Simulation summary

compound, symmetry, case, functional, remark, volume [Å³/atom], measured
V2In, I4/mmm, -, TM, -, 15.7, -
Pt2AgCu3, P4/mmm, -, hybrid DFT (HSE06), -, 14.0, -
TlGaSSe, P63mc, +3.6% biaxial strain in the (0001) plane, rVV10, -, 28.3, -
TiV2MoO6, R3, +2.4% biaxial strain in the (11-20) plane, DFT (r2SCAN), doubtful, 10.6, -
LiTaTe2, P6_3/mmc, -, LAK, -, 23.7, -
B1 CaSe, -, -, DFT-PBEsol, -, 25.4, -
TaRhPt2, P4/mmm, -, DFT-PBEsol, -, 15.0, -
WMoPt4, P4/mmm, +1.6% uniaxial strain along [001], DFT (r2SCAN), -, 15.4, -
SrPtAl2, R-3m, -, hybrid DFT (HSE06), -, 23.0, -
W2Co3Al, Cmmm, -, DFT-PBEsol, -, 12.3, -
ScGaZnO4, R3m, +0.75% biaxial strain in the (0001) plane, DFT (LDA), -, 11.1, -
Y2TiNbSi2, P-4m2, -, DFT-PBEsol, -, 20.0, -
In3PSb2, P3m1, -, rMS-RPBEl, -, 32.5, -
Ir2CdAl, Cmmm, -, r²SCAN+SOC, -, 15.0, -
Sc3Hf2AlRh6, Immm, biaxially strained by -3.6% in the (010) plane, DFT (r2SCAN), -, 16.1, -
NbRhSn half-Heusler, -, uniaxial strain ∥ [111]: +1.5%, OFR2, -, 19.4, unstrained NbRhSn (F-43m): volume 19.21 Å³/atom (diffraction)